First-principles data

## KAuSe in Cmcm
PBEsol results
atomic volume: 29.2 Å^3/atom
expt.: volume 29.27 Å³/atom (diffraction)

## trilayer nickelate La-438, Ge-for-Ni substitution (GeNi) (site 1 of 2), 1 out of 6
r2SCAN results
a: 3.995 angstrom
c-axis lattice parameter: 26.12 angstrom
⟨dNN⟩ (dopant site, 4-fold coordination): 2.095 angstrom
change in cell volume per atom: 2.523 %